Simulation summary

- Hf₂Rh in I4/mcm: PET-OMAD-S (machine-learned potential) (remark: without LO-TO splitting) top optical phonon 211 cm-1
- Al4Sb3As in P-43m: DFT (PBE) bulk modulus 53 GPa
- NbN in Fm-3m: revPBE (remark: doubtful: the cell's symmetry or starting geometry may have kept it from a lower structure) elastic constant C44 80.86 GPa; vs measured: C44 = 117 GPa (295 K, neutron scattering)
- silica (SiO₂) in Pnma, at 8 GPa: rigid-ion Morse (force field) (remark: doubtful: it includes the strain energy of another functional's geometry) enthalpy relative to the Ibam structure -491.1 meV/atom
- HfCoSi₄ in Amm2, at 4 GPa: PET-OMat-S (machine-learned potential) volume 13.8 Å³/atom
- LaY₃O₆ in Cm: HSE06@PBE computed band gap 5.89 eV
- TaMoS₂Se₂ in P6̄m2: r2SCAN meta-GGA density of states within about 0.2 eV of the Fermi level 0.417 states/eV per atom
- wurtzite AlAs in P63mc, on the lattice of GaAs: PET-MAD-S 1.6 (machine-learned potential) lowest optical phonon at the zone centre (negative if imaginary) 77.09 cm⁻¹
- Ba₂LaCu₂TlO₇ in Pmm2, +1% uniaxial strain along [001], other dimensions held: MACE-MPA-0 (machine-learned potential) energy relative to the unstrained cell 0.743 meV/atom, uniaxial stress, positive in tension 1.553 GPa
- ordered AlSe₀.₂₅S₀.₇₅ in P3̄m1, P-3m1 order with 17% unlike pairs: PBE+D3(BJ) energy relative to the P3m1 order -0.029 meV/atom, hole mass (harmonic mean over directions) 0.569 m_e
- ordered Sn₀.₅Ge₀.₅O₂ in Cmmm: DFT (PBE) volume 11.1 Å³/atom
- ordered Zr₁.₅Hf₁.₅N₄ in Imm2: DFT (PBE) shear modulus (Hill average) 89.90 GPa, Young's modulus (Hill average) 235.9 GPa
- MnCoPd₆ in P4/mmm: r2SCAN meta-GGA density of states within about 0.2 eV of the Fermi level 0.810 states/eV per atom, spin polarisation near the Fermi level -41.89 %, largest spin moment on one atom 4.130 μB
- ordered Sn₀.₅Si₀.₅O₂ in Pmn2₁, Pm order with 33% unlike pairs: rigid-ion Morse (force field) volume 10.1 Å³/atom
- In2GaAsSb2 in P3m1: DFT (PBE) energy of formation -0.15 eV/atom
- L12 NbZn₃: PET-OMAD-S (machine-learned potential) longitudinal speed of sound in a polycrystal 5.261 km/s, transverse speed of sound in a polycrystal 2.932 km/s, elastic Debye temperature 397.9 K
- Hf₃WO₈ in Cmmm, -1.5% biaxial strain in the (001) plane: DFT (PBE) longest distance from Hf to its first shell of neighbours 2.110 Å, strain normal to the (001) plane 1.386 %
- luzonite-type In₀.₂₅Ga₀.₇₅As: GFN1-xTB (tight binding) volume 24.3 Å³/atom
- MnCoSi in Pnma: DFT (PBEsol) net moment 0.88 μB/atom
- GeSiO4 in Cmmm, -0.8% biaxial strain in the (001) plane: SevenNet-l3i5 (machine-learned potential) energy relative to the unstrained cell 1.493 meV/atom, mean in-plane stress, positive in tension -3.463 GPa
- Ga₂AlAs₃ in I4̄m2: MACE-MPA-0+D3(BJ) (machine-learned potential) volume 22.8 Å³/atom
- ordered Sn₀.₅Ge₀.₅Se₀.₅Te₀.₅ in Pmc2₁, -2% biaxial strain in the (100) plane: rev-vdW-DF2 energy relative to the unstrained cell 3.612 meV/atom, mean in-plane stress, positive in tension -1.065 GPa
- NaSb in F4̄3m: DFT (PBEsol) energy of formation 0.70 eV/atom; vs measured: NaSb (P21/c): formation enthalpy = -66.2 kJ/mol (at 298 K)
- MoRu in P6̄m2, +0.8% biaxial strain in the (0001) plane: DFT (PBEsol) lattice constant a 2.762 Å, lattice constant c 4.380 Å, density 11.31 g/cm³, mean distance to the nearest neighbour 2.709 Å, shortest distance from Mo to its first shell of neighbours 2.709 Å, longest distance from Mo to its first shell of neighbours 2.762 Å
- 2H-molybdenum ditelluride in P6₃/mmc, at 0.5 GPa: DFT (PBEsol) mean electron mass 0.47 m_e
- tin ditelluride (SnTe₂) in P6₃mc: DFT-LDA volume 30.0 Å³/atom
- magnesium chloride (MgCl₂) in P4₂/mnm, +1% biaxial strain in the (001) plane: SCAN computed smallest direct gap 5.532 eV; vs measured: unstrained MgCl2 (R-3m): band gap = 7.5 eV (estimated from Cl K X-ray emission and absorption spectra)
- ScInNb₂O₈ in P2, +1.5% shear strain between [001] and [010]: DFT (PBE) mean electron mass 1.88 m_e
- CuC5N3H4S in P21: PBE+D3(BJ) volume 11.4 Å³/atom; vs measured: volume = 12.08 Å³/atom (293 K, diffraction)
- ZrPtS₂Se₂ in P2/m: LDA+SOC volume 20.7 Å³/atom
- ordered IrSi₀.₂₅Ge₀.₇₅ in Cm: DFT (PBE) energy of formation -0.24 eV/atom
- Al2PAs in R3m: DFT-LDA hole mass (harmonic mean over directions) 0.275 m_e